DFT results

compound & space group & experiment & functional & mean atomic volume [Å^3/atom] \\
\hline
Pt₃C & P-3m1 & - & r2SCAN & 13 \\
SrIn₂GeO₆ & P-1 & - & r2SCAN & 14 \\
MgSiO₃ & Pnma & volume 8.13 Å³/atom (diffraction) & r2SCAN & 9 \\
W₄CrFePtCu & P-1 & - & r2SCAN & 15 \\